Calculated properties

Ni, (110)-oriented surface, 14.7 Å film; revPBE; work function 3.94 eV; vs observed: work function 5.04 eV (fcc, single crystal, (110) face, photoemission)
cubic PdSe2, (010)-oriented surface, 9.4 Å film; DFT (r2SCAN); work function 4.96 eV; vs observed: PdSe2 (puckered pentagonal layered, Pbca): work function 4.88 eV (film, 20 layers, Kelvin probe force microscopy)
CeCu2Ge2 (space group I4/mmm, No. 139), (100)-oriented surface, 4.2 Å film; DFT (r2SCAN); work function 4.01 eV
WSn2 (space group P6_222, No. 180), (0001)-oriented surface, 12.5 Å film; DFT (r2SCAN); work function 4.17 eV
SrLi4CTe (space group R3m), (11-20) surface, 8.5 Å film; DFT-PBE (remark: doubtful: the cells may differ in a second way, such as a distortion that only some of them made, so their differences needn't come from the stated change); work function 2.72 eV
Ta2Sn2Se3S5, nanosheet; DFT-PBE; work function 5.30 eV
Cu, (111) slab, about 8 Å thick; DFT-PBE; work function 4.75 eV
VCoAg (space group Imm2, No. 44), (100)-oriented surface, 4.5 Å film; DFT-PBE (remark: doubtful); work function 4.06 eV